Calculated properties

At the r²SCAN level, Na5GdO4 in Pmmn shows a mean atomic volume of 16.2 Å^3/atom.

At the r²SCAN level, BaCO₃ in #160 shows a mean atomic volume of 15.0 Å^3/atom. As measured, BaCO3 (Pnma) has a volume of 15.19 Å³/atom (diffraction).